the (100) GaTlSeTe surface (P4/mbm) (12.7 Å film) was studied in PW91, where its electron affinity equals 4.75 eV.
the (110) SiO$_{2}$ surface (I-4) (18.8 Å film) was studied in PBE0@PBE, where its electron affinity equals 3.49 eV. Experimentally, SiO2 (phase not stated) has an electron affinity of 0.9 eV.
Within HSE06, sulfur substituting for selenium in a sheet of Sb$_{2}$SeTe$_{2}$ (1 in 7) (remark: doubtful) is found to have an electron affinity of 4.20 eV.
The (100) surface of beta-Ga2O3 (C2/m) (17.9 Å film) was studied in HSE06@PBE, where its electron affinity equals 4.38 eV. Experimentally, it has an electron affinity of 4 eV (single crystal, (100) face, photoemission spectroscopy).
Within PBE, a sheet of GeSb2SeTe3 (R3m) (1 layer) (remark: doubtful) is found to have an electron affinity of 3.96 eV.
the (110) zincblende CdSe surface (4.3 Å film) was studied in LDA, where its electron affinity equals 3.96 eV. In experiments on CdSe (P63mc), the electron affinity is 4.95 eV (approximate value).
Within PBEsol, the (11-20) SnSi$_{2}$Ge$_{3}$ surface (P3m1) (4.1 Å film, hydrogen-capped) is found to have an electron affinity of 3.01 eV.
Within PBE, the (001) pyrite-type OsSe$_{2}$ surface (5.9 Å film) is found to have an electron affinity of 4.49 eV.
A two-dimensional crystal of PtSn$_{2}$SSe$_{5}$ (Cm) (2 layers) was studied in HSE06 (remark: doubtful), where its electron affinity equals 4.41 eV.
A two-dimensional crystal of Bi$_{3}$Sb$_{2}$AsSe$_{3}$Te$_{6}$ was studied in PBEsol (remark: doubtful), where its electron affinity equals 4.77 eV.
Within HSE06@PBE, the (11-20) surface of Ga3P2As (P3m1) (5.8 Å film) is found to have an electron affinity of 4.73 eV.
the (11-20) ordered GaP$_{0.2}$As$_{0.8}$ surface (R3m) (6.0 Å film) was studied in PBEsol, where its electron affinity equals 4.90 eV.